Q: What does PBE0@PBE give for cadmium zinc telluride (CdZn$_5$Te$_6$) (P3m1)?
A: The theoretical E$_g$ (direct) is 2.303 eV.

Task: estimate the B3LYP result for ordered SnS$_{0.6}$Se$_{1.4}$ (Cm) (+1.6% biaxial strain in the (010) plane).
Answer: theoretical E$_g$ (direct) 1.767 eV

Task: estimate the DFT (PBE) result for CdHgS2 (R3m) (-0.5% uniaxial strain along [11-20]) (remark: doubtful: the gap is so narrow that the bands may be crossed or inverted).
Answer: theoretical E$_g$ (direct) 0.125 eV

Q: What does r2SCAN meta-GGA give for layered perovskite rubidium lanthanum tantalate (+1% biaxial strain in the (110) plane)?
A: The theoretical E$_g$ (direct) is 2.970 eV.

Task: estimate the revPBE result for cesium hexafluoronickelate(IV) (Fm$\bar{3}$m).
Answer: theoretical E$_g$ (direct) 1.640 eV

Task: estimate the HSE06 hybrid DFT result for calcium zinc sulfide (Ca$_3$ZnS$_4$) (Pm$\bar{3}$m).
Answer: theoretical E$_g$ (direct) 0.329 eV

Task: estimate the revPBE result for calcium fluoride (Fm$\bar{3}$m).
Answer: theoretical E$_g$ (direct) 7.432 eV
Experiment gives it a smallest direct gap of 12.1 eV (far-UV reflectance).

Q: What does r2SCAN meta-GGA give for CuAu-ordered GaP$_{0.5}$As$_{0.5}$?
A: The theoretical E$_g$ (direct) is 1.539 eV.
In the lab, GaP0.5As0.5 (alloy, F-43m) shows a smallest direct gap of 2.04 eV (polycrystal, 1e+17 carriers per cm³, 300 K, electroreflectance).

Task: estimate the GW (G0W0@PBE) result for wurtzite gallium nitride (+1.5% uniaxial strain along [11-20]).
Answer: theoretical E$_g$ (direct) 2.949 eV
As measured, unstrained GaN (P63mc) has a band gap of 3.4 eV (bulk).

Q: What does HSE06 hybrid DFT give for FHK$_2$ (P4/mmm) (+3% biaxial strain in the (110) plane, other dimensions held)?
A: The theoretical E$_g$ (direct) is 5.231 eV.

Task: estimate the HSE06@PBE result for cadmium zinc telluride (Cd$_2$ZnTe$_3$) (Cm) (+1% uniaxial strain along [001]).
Answer: theoretical E$_g$ (direct) 1.280 eV

Task: estimate the DFT-LDA result for a 2D sheet of SSeW.
Answer: theoretical E$_g$ (direct) 1.915 eV

Q: What does HSE06 hybrid DFT give for AlInPSb (Pmm2)?
A: The theoretical E$_g$ (direct) is 0.737 eV.

Q: What does DFT (PBEsol) give for copper indium sulfide (R3m) (remark: doubtful: the gap is so narrow that the bands may be crossed or inverted)?
A: The theoretical E$_g$ (direct) is 0.197 eV.
In experiments on CuInS2 (chalcopyrite, I-42d), the band gap is 1.53 eV.

Task: estimate the MS2 result for a 2D sheet of AsScSe$_2$Te (on the lattice of ScSbSe2Te).
Answer: theoretical E$_g$ (direct) 0.305 eV

Q: What does DFT (PBE) give for Mg2HgTe3 (Imm2)?
A: The theoretical E$_g$ (direct) is 1.111 eV.

Q: What does DFT (PBE) give for lithium titanium tungsten oxide (Li$_2$TiWO$_6$) (R3)?
A: The theoretical E$_g$ (direct) is 3.095 eV.

Q: What does mBJ give for GeO$_7$Sc$_2$Si (Cm)?
A: The theoretical E$_g$ (direct) is 5.993 eV.

Task: estimate the PBE0 result for titanium orthosilicate (Cmmm) (+2% uniaxial strain along [001]).
Answer: theoretical E$_g$ (direct) 3.351 eV

Task: estimate the HSE06@PBE result for Na3AgH4O4 (Cm) (-1.5% uniaxial strain along [010]).
Answer: theoretical E$_g$ (direct) 2.987 eV

Q: What does LDA+U+SOC give for half-Heusler titanium cobalt antimonide (at 6 GPa)?
A: The theoretical E$_g$ (direct) is 1.795 eV.

Task: estimate the r2SCAN+rVV10 result for alpha-lead(II) oxide.
Answer: theoretical E$_g$ (direct) 2.602 eV
When it is measured, the smallest direct gap is 2.84 eV (300 K, optical absorption).

Task: estimate the DFT (PBE) result for Sc2AlGaO6 (Cm) (-1.2% biaxial strain in the (010) plane).
Answer: theoretical E$_g$ (direct) 2.855 eV

Q: What does HSE03 give for zirconia (P4$_2$/nmc) (at 1.5 GPa)?
A: The theoretical E$_g$ (direct) is 5.557 eV.
Measurements on ZrO2 (tetragonal, P42/nmc) find a smallest direct gap of 5.87 eV (film, nanostructure, 5 nm layers in Al2O3 nanolaminate, Al2O3 absorption subtracted, optical transmission and reflection).